{"formula": "zinc-blende MgSe", "sg": "F-43m", "case": "-1.5% biaxial strain in the (001) plane", "xc": "PBEsol", "median energy of optical transitions [eV]": 5.929, "energy relative to the unstrained structure [meV/atom]": 1.693, "⟨σ∥⟩ (tension positive) [GPa]": -0.654}
{"formula": "BaNiGa₂", "sg": "Cmcm, no. 63", "case": "+3.38% shear strain between [001] and [010]", "xc": "EV93", "calculated energy band gap [eV]": 0.0}
{"formula": "Co₅Al₇", "sg": "Amm2, no. 38", "xc": "MACE-MPA-0 (machine-learned potential)", "V/N [Å³ per atom]": 13}
{"formula": "ZrV₃N₄", "sg": "Cmmm, no. 65", "xc": "MACE-MPA-0 (machine-learned potential)", "formation energy [eV per atom]": -1.1}
{"formula": "Hf₄TiAl₃", "sg": "Fmmm, no. 69", "case": "+4.5% biaxial strain in the (001) plane", "xc": "PBEsol", "V/N [Å³ per atom]": 19}
{"formula": "CrIr₃Ru₂", "sg": "Amm2, no. 38", "xc": "SevenNet-0 (machine-learned potential)", "V/N [Å³ per atom]": 14}
{"formula": "K₃AsP₂", "sg": "C2/c, no. 15", "case": "-0.8% uniaxial strain along [100]", "xc": "HSE06", "effective mass of electrons [m_0]": 1.20}
{"formula": "K2NaZrOF5", "sg": "I4mm", "xc": "HSE06", "calculated energy band gap [eV]": 6.7}
{"formula": "Ga4BAs2Sb3", "sg": "Imm2", "xc": "r²SCAN", "V/N [Å³ per atom]": 24}
{"formula": "Hf4SnS3Se7", "sg": "P3m1", "case": "+1.6% uniaxial strain along [1-100], other dimensions held", "xc": "HSE06+D3", "calculated smallest direct gap [eV]": 1.896, "energy relative to the unstrained structure [meV/atom]": 2.310, "σ (uniaxial, tension positive) [GPa]": 1.932}
{"formula": "Sr₂Lu₂O₅", "sg": "P4/mmm, no. 123", "xc": "PBEsol", "calculated energy band gap [eV]": 2.2}
{"formula": "L12 Fe3Pt", "sg": "Pm-3m", "case": "-0.5% biaxial strain in the (111) plane", "xc": "r²SCAN", "V/N [Å³ per atom]": 13, "lab value": "unstrained Fe3Pt (Pm-3m): volume 12.97 Å³/atom (diffraction)"}